Compound	Symmetry	experiment	Theory	Remark	Result
BN	F-43m	shear modulus = 409 GPa (cubic), Young's modulus = 890 GPa (cubic), Poisson's ratio = 0.12 (cubic, polycrystal, 298 K), C11 = 820 GPa (cubic (c-BN)), C12 = 190 GPa	vdW-DF2	-	modulus of elasticity in shear (isotropic) 365 GPa; aggregate Young's modulus 811 GPa; aggregate Poisson's ratio 0.109; C11 759 GPa; C12 139 GPa; C13 139 GPa
brucite Mg(OH)2	P-3m1	volume = 8.20 Å³/atom (diffraction)	PET-MAD (a learned potential that was trained on r2SCAN), at its own relaxed structure and not DFT's	-	volume 8.0 Å³ per atom
tetragonal TlSe	-	band gap = 0.75 eV (tetragonal)	revTPSS	-	calculated band gap Eg 0.00 eV
full-Heusler Co2MnGe	-	ordered moment = 0.93 μB (for Co, XMCD), ordered moment = 3.25 μB (for Mn, XMCD)	PBEsol	-	spin magnetic moment of Co 1.04 μ_B; spin magnetic moment of Mn 2.91 μ_B
calcium carbide CaC2	I4/mmm	CaC2 (P-1): volume = 16.32 Å³/atom (diffraction)	vdW-DF3-opt2	-	volume 15.5 Å³ per atom
ilmenite NaBiO3	R-3	volume = 14.30 Å³/atom (diffraction)	optB86b-vdW	-	volume 14.6 Å³ per atom
rhombohedral Bi2Te3	R-3m	volume = 33.95 Å³/atom (diffraction)	HSEsol	-	volume 33.9 Å³ per atom
α-Co	P6_3/mmc	C33 = 358.1 GPa (hcp), C44 = 75.5 GPa (single crystal, 300 K), C66 = 71 GPa (hexagonal, single crystal)	optB86b-vdW	-	C33 441 GPa; C44 105 GPa; C66 105 GPa
rutile CrO2	-	a = 4.41, c = 2.91 Å (tetragonal)	PBE+D3	-	unit-cell parameter a 4.420 Å; c 2.913 Å
β-HfB2O5	-	-	HSE06, corrected for spin-orbit coupling	-	calculated Eg^dir 6.44 eV
filled skutterudite PrRu4P12	-	-	OFR2	4f moments left out	net magnetization 0.00 μB/atom
kyawthuite (BiSbO4)	C2/c	highest zone-centre phonon = 783 cm⁻¹ (powder, Raman)	B3LYP	without LO-TO splitting	maximum zone-center phonon frequency (no LO-TO splitting) 766 1/cm